Calculated properties

tetragonal TaW$_2$Mo$_5$ [No. 139]
functional: r2SCAN+SOC
mean atomic volume: 15.9 A^3/atom

orthorhombic TiMo$_2$Ga$_9$ [No. 69]
functional: HSE06
mean atomic volume: 15.0 A^3/atom

orthorhombic Fe$_4$Co$_2$Al$_3$Si$_3$ [No. 44]
functional: HSE06
mean atomic volume: 10.5 A^3/atom

rhombohedral Cd$_3$ZnSe$_4$ [No. 160]
functional: r2SCAN+rVV10
mean atomic volume: 26.8 A^3/atom

orthorhombic CoNi$_3$Cu$_2$Sn$_2$ [No. 69], at a pressure of 6 GPa
functional: SCAN+rVV10
mean atomic volume: 12.3 A^3/atom

rhombohedral Tl$_2$Ga$_2$Se$_3$Te [No. 160], under biaxial strain of +2.4% in the (0001) plane
functional: r2SCAN+D3(BJ)-ATM
mean atomic volume: 30.1 A^3/atom

GaAs
functional: r²SCAN
mean atomic volume: 22.7 A^3/atom
experiment: volume 22.59 Å³/atom (diffraction)

orthorhombic Pt [No. 63]
functional: LDA
mean atomic volume: 14.8 A^3/atom
experiment: Pt (Fm-3m): volume 15.09 Å³/atom (diffraction)

cubic Nb$_6$NiAu [No. 200]
functional: SevenNet-l3i5 (machine-learned potential)
mean atomic volume: 17.4 A^3/atom

monoclinic MgZn$_3$S$_2$Se$_2$ [No. 6]
functional: PBEsol
mean atomic volume: 21.6 A^3/atom

tetragonal KAuC$_2$ [No. 131]
functional: PBEsol
mean atomic volume: 24.4 A^3/atom

trigonal TiSnPtS$_6$ [No. 156]
functional: optB88-vdW
mean atomic volume: 20.9 A^3/atom